DFT results

[r2SCAN+rVV10] SrSb2 in P21/m: volume = 31.8 Å3/atom
[r2SCAN] KMnS2 in I-4m2: volume = 23.2 Å3/atom
[HSE06+D3] LiSbBr4 in P2/m: volume = 27.8 Å3/atom
[r2SCAN] Na15U2P3 in R-3m: volume = 35.6 Å3/atom
[r2SCAN] LaNi3Cu2Ge3 in Cmcm: volume = 15.3 Å3/atom
[r2SCAN+rVV10] AgAuBr4 in C2/c: volume = 27.7 Å3/atom
[HSE06] BiB2O3F3 in P1: volume = 13.4 Å3/atom
[PBE] Cs2TiSe3 in C2/m: volume = 40.9 Å3/atom
[r2SCAN] V3Sn2Se2 in R-3m, no spin: volume = 18.7 Å3/atom
[PBE] TlHgOF3 in P4/nmm: volume = 14.6 Å3/atom
[r2SCAN] CaMnAs in P4/nmm: volume = 20.9 Å3/atom
[r2SCAN] Li2BeH4 in P-42c: volume = 14.9 Å3/atom [expt.: Li2BeH4 (P21/c): volume = 8.76 Å³/atom (293 K, diffraction)]
[r2SCAN] TlMnSe2 in I-4m2: volume = 26.3 Å3/atom
[r2SCAN] Mn5FeIr4 in I41md: volume = 13.5 Å3/atom
[r2SCAN] LuTi4C5 in R-3m: volume = 10.9 Å3/atom
[PBE] Ta5W2B12 in Immm: volume = 9.5 Å3/atom
[PBE] GdFeO3-type LaTiO3, nonmagnetic calculation: volume = 12.5 Å3/atom [expt.: LaTiO3 (Pnma): volume = 12.52 Å³/atom (diffraction)]
[r2SCAN+U] TmCrO4 in I41/amd: volume = 12.6 Å3/atom [expt.: volume = 12.74 Å³/atom (diffraction)]
[r2SCAN] Na2LiNiH6 in Fm-3m: volume = 8.8 Å3/atom
[HSEsol] AgBSe2 in I-42d: volume = 18.5 Å3/atom
[r2SCAN] LiCu3Fe4O12 in Im-3: volume = 9.2 Å3/atom
[r2SCAN] Pd2SeI2 in I41/amd: volume = 34.8 Å3/atom
[r2SCAN] Li3CuO2 in P42/mnm: volume = 10.6 Å3/atom
[r2SCAN] YThMo2N6 in Imm2: volume = 12.1 Å3/atom